According to SG4, SnPtBa (space group P2₁3, #198) has a heat of formation of -0.8 eV atom⁻¹. In experiments on MnSe (Fm-3m), the formation enthalpy is -160 kJ/mol (powder, vapour decomposition). At the PET-OMat-S (machine-learned potential) level, MnSe (space group Cmcm, #63) (remark: not the ground state) shows a heat of formation of -0.4 eV atom⁻¹. At the PBEsol+D3(BJ) level, Bi₅Cu₄U₂ (space group I4/mmm, #139) (remark: not the ground state) shows a heat of formation of 0.2 eV atom⁻¹. According to PBEsol, InNaAs (space group C2/m, #12) has a heat of formation of -0.3 eV atom⁻¹.